Task: estimate the vdW-DF3-opt1 result for HfSr2O4 [Pbam, orthorhombic] (ε_biax = -1.5% in the (001) plane).
Answer: calculated lowest direct bandgap 3.437 eV

Q: What does mBJ give for TlAg2PO4 [I-42m, tetragonal] (in the unit cell of Na2TlPO4)?
A: The calculated lowest direct bandgap is 3.126 eV.

Task: estimate the DD-r²SCANH result for ScSb2Se2S2Br [C2/m, monoclinic] (-2% [010] uniaxial strain).
Answer: calculated lowest direct bandgap 2.224 eV

Task: estimate the r²SCAN+rVV10 result for Sn3MgO4 [Pmm2, orthorhombic].
Answer: calculated lowest direct bandgap 2.122 eV

Task: estimate the WC result for TiMgN2 [Pmmn, orthorhombic].
Answer: calculated lowest direct bandgap 0.730 eV

Task: estimate the r²SCAN result for monoclinic HfO2 [P21/c, monoclinic] (applied [100]–[010] shear of +4.5%).
Answer: calculated lowest direct bandgap 4.659 eV
Experiment gives unstrained HfO2 (monoclinic, P21/c) a smallest direct gap of 5.61 eV (powder, 300 K, diffuse reflectance).

Task: estimate the WC result for Pb5MgSSe5 [P2/m, monoclinic] (ε_biax = +1.5% in the (001) plane).
Answer: calculated lowest direct bandgap 0.352 eV

Q: What does M06-2X give for Al4CdP4Se [R3m, rhombohedral]?
A: The calculated lowest direct bandgap is 5.368 eV.

Task: estimate the PBEsol+U result for Cu2SrO4 [Pmna, orthorhombic].
Answer: calculated lowest direct bandgap 0.932 eV

Task: estimate the r²SCANh result for HfTeH2 [I4mm].
Answer: calculated lowest direct bandgap 2.749 eV

Task: estimate the GGA-PBEsol result for Al3BSb4 [Pmm2, orthorhombic].
Answer: calculated lowest direct bandgap 0.319 eV

Q: What does r²SCAN give for Li2CsTeBr [I4mm, tetragonal]?
A: The calculated lowest direct bandgap is 3.201 eV.

Q: What does revM06 give for Cd4PbS5 [R3m]?
A: The calculated lowest direct bandgap is 3.537 eV.

Q: What does HSE give for ordered In0.5Ga0.5N [R3m, rhombohedral] (+2% (0001) biaxial strain, out-of-plane dimension fixed)?
A: The calculated lowest direct bandgap is 1.116 eV.
When In0.5Ga0.5N (alloy, wurtzite, P63mc) is measured, the band gap is 1.75 eV (film, 295 K, optical absorption).

Q: What does r²SCAN give for ordered In0.5Ga0.5B2N3 [Cm, monoclinic]?
A: The calculated lowest direct bandgap is 0.991 eV.

Task: estimate the r²SCAN+D3(BJ) result for AsNO [P32, trigonal] (in the unit cell of PNO).
Answer: calculated lowest direct bandgap 3.611 eV